Computed values

compound & space group & system & observed & functional & calculated minimum direct band gap [eV] \\
\hline
monoclinic ordered Sc₀.₅In₀.₅N & C2/m, no. 12 & uniaxial strain ε = +2.4% along [001] & - & DFT (PBE) & 1.375 \\
MgCdZnSe3 & P3m1 & - & - & HSE06@PBE & 2.010 \\
monoclinic GeSi₂N₄ & P2₁/m, no. 11 & uniaxial strain ε = +2.4% along [001] & - & GFN1-xTB (tight binding) & 3.573 \\
sodalite-type Cd₄Al₆O₁₂S & - & uniaxial strain ε = -1% along [111] & - & HSE06@PBE & 4.312 \\
ScB3N4 & P-43m & - & - & DFT (LDA) & 3.502 \\
trigonal ordered In₀.₅Ga₀.₅S₀.₅Se₀.₅ & P3m1, no. 156 & - & - & GW (G0W0 from PBE) & 1.466 \\
monoclinic CdSn₃O₄ & Cm, no. 8 & - & - & GW (G0W0 from PBEsol) & 1.296 \\
rhombohedral ordered AlAs₀.₂Sb₀.₈ & R3m, no. 160 & +2% biaxial strain parallel to (0001) & - & PBE+D4 & 0.339 \\
tetragonal YSc₂InN₄ & I4/mmm, no. 139 & - & - & PBEsol+SOC & 0.596 \\
monoclinic RbCu₃S₂ & C2/m, no. 12 & - & - & DFT (PBEsol) & 0.485 \\
monoclinic GaAlO₃ & Cm, no. 8 & -4.5% biaxial strain parallel to (001) & GaAlO3 (alloy, R-3c): band gap 6.45 eV (film, XPS energy-loss onset) & DFT (PBEsol) & 3.633 \\
monoclinic ZrSiC₂ & Cm, no. 8 & - & - & DFT (LDA) & 0.306 \\
zinc blende ZnS & F-43m & +2% biaxial strain in the (001) plane & unstrained ZnS (sphalerite, F-43m): band gap 3.7 eV (0 K) & GW (G0W0 from PBE) & 3.332 \\
tetragonal GeSi₂ & I4̄m2, no. 119 & uniaxial strain ε = +2% along [001] & - & DFT (PBE) & 0.710 \\
GeC & - & two-dimensional (2D) nanosheet & - & HSEsol & 2.846 \\
triclinic ordered Se₁.₅S₅.₅As & P1̄, no. 2 & - & - & HSE06@PBE & 1.568 \\